r2SCAN predicts that La7Nb24O72Sc (Cm, No. 8) has a total magnetic moment per atom of 0.00 μB per atom.
DD-r²SCANH with spin-orbit coupling predicts that O6SbTiY (P312, No. 149) has a difference between the lowest direct and fundamental band gaps (E_dir − E_g) in DD-r2SCANH of 0.15 eV.
r²SCAN+rVV10 gives BiRhSe (P213, No. 198) a bulk modulus of 117 GPa.
derived from a search for surface states (r²SCAN) predicts that Nd2ZnPtO6 (P21/c) (remark: may differ on a face or cut of like energy; 4f levels left out) has a semilocal E_g(surface)/E_g(bulk) of 87 %.
r2SCAN gives a (0001) slab of CeLi2P2 (P-3m1, No. 164) an E_surf of 0.38 J/m².
r²SCAN+rVV10 predicts that a (01-15) slab of Co3Ga2Ge2 (R-3m, No. 166) (treated as non-magnetic) has an E_vac − E_F of 4.59 eV.
DD-r²SCANH with spin-orbit coupling gives O3PaRb (Pm-3m, No. 221) a computed E_g of 5.15 eV.
r2SCAN gives CdS (P6222, No. 180) a volume of 22.5 Å3/atom. As measured, CdS (F-43m) has a volume of 24.81 Å³/atom (diffraction).
r²SCAN+U gives CoNiO12V4 (C2, No. 5) a rigidity modulus of 34 GPa and a modulus of elasticity of 88 GPa.
r²SCAN+U predicts that CoMn2O4 (I41/amd, No. 141) has a heat of formation of -1.84 eV per atom.
r2SCAN gives Tm2O2S (P-3m1) a crystallographic density D_x of 8.62 g/cm^3 and an energy above the convex hull of competing phases of -105 meV per atom. Experimentally, it has a density of 8.59 g/cm³ (X-ray).
r2SCAN predicts that a (001) slab of Ca2MoO5 (C2, No. 5) has a VBM depth below vacuum of 5.46 eV.
r2SCAN predicts that STi2Zr (Cmcm, No. 63) has a crystallographic density D_x of 5.55 g/cm^3, an energy above the convex hull of competing phases of -41 meV per atom, an atomisation energy per atom of 5.46 eV per atom and an electronic density of states at the Fermi level N(E_F) of 0.63 per eV per atom.
r2SCAN gives GeLa16O72Si23 (Cm, No. 8) a crystallographic density D_x of 4.18 g/cm^3, an energy above the convex hull of competing phases of 44 meV per atom and an atomisation energy per atom of 6.69 eV per atom.
HSE06 with spin-orbit coupling where it matters, at 300 K predicts that orthorhombic perovskite O3PbSr has an electron density-of-states effective mass (HSE06) of 0.45 m0.
r2SCAN gives AsKMgO4 (Pna21, No. 33) a crystallographic density D_x of 3.03 g/cm^3, an energy above the convex hull of competing phases of 38 meV per atom and an atomisation energy per atom of 4.52 eV per atom.
HSE06 predicts that Ga2S3 (R-3c, No. 167) has a computed E_g of 1.62 eV. When Ga2S3 (Cc) is measured, the band gap is 3.4 eV.
r2SCAN predicts that a (001) slab of IrTiZr (Imma, No. 74) has an E_surf of 2.54 J/m².
r2SCAN predicts that a (001) slab of GeMg16O32Ti7 (C2, No. 5) has an E_surf of 1.25 J/m².
r²SCAN+rVV10 gives YVB4 (Pbam) a heat of formation of -0.78 eV per atom.
r2SCAN predicts that a (105) slab of Fe2Si2Zr (I4/mmm, No. 139) has an E_surf of 2.06 J/m².
r2SCAN predicts that BaO8Ru2 (C2/m, No. 12) has a volume of 16.4 Å3/atom.
r²SCAN+U predicts that Ba3FeO7Sb (Cmcm, No. 63) (element: O) has a surface oxygen vacancy formation energy of 3.88 eV.
r²SCAN+rVV10 gives the (012) surface of Zr2CoP (P21/m) an E_surf of 1.89 J/m².